Compound; Space group; System; Method; Result; experimental value
ClNPt2; No. 77; under biaxial strain of +1.5% in the (001) plane; DFT-PBEsol; near-Fermi-level density of states (DOS, window half-width ≈ 0.4 eV) 0.627 states/eV per atom; -
delta-H2Ti; No. 225; under biaxial strain of -0.75% in the (110) plane; DFT-r2SCAN; atomic volume 7.2 Å3/atom; unstrained H2Ti (Fm-3m): volume = 7.42 Å³/atom (diffraction)
K4PtNiH4; P4/mmm; -1% uniaxial strain along [110]; B3LYP; calculated bandgap 1.24 eV; -
CrNbO4; Cmmm; -; DFT-PBE; atomic volume 11.0 Å3/atom; -
Te5Tl2; No. 87; -; DFT-PBEsol; "D_calc 7.404 g/cm^3; mean nearest-neighbour distance 2.923 Å; unit-cell edge length a 7.965 Å; unit cell dimension c 7.402 Å; mean distance d_avg of the 4 nearest atoms from the Tl site 2.908 Å"; -
Si2W; No. 191; -; DFT-PBE; heat of formation 0.34 eV/atom; Si2W (I4/mmm): formation enthalpy = -22.168 kcal/mol (298 K)
BaCoCu9Si4; No. 12; -; DFT-PBE; "unit-cell edge length a 23.01 Å; cell length b 3.895 Å; unit cell dimension c 9.780 Å; ∠(a, c) of the conventional cell 92.40 °"; -
O6Ta2Zn; No. 136; -; SevenNet-l3i5 (machine-learned potential); lowest zone-centre optic mode frequency (negative when imaginary) 34.82 cm^-1; -
L12 Pt3Sn; -; under biaxial strain of -1.5% in the (110) plane; DFT-PBEsol; lowest zone-centre optic mode frequency (negative when imaginary) 82.99 cm^-1; -
Co2Si2Zr; No. 139; -; MACE-MPA-0 (machine-learned potential); heat of formation -0.81 eV/atom; -
Li2NbO6Ta; No. 146; (0001) in-plane biaxial strain of +2.4%, no out-of-plane cell relaxation; DFT-r2SCAN; calculated bandgap 3.95 eV; -
As2SrV; No. 139; -; PET-OMat-S (machine-learned potential); elastic constant C44 37.97 GPa; -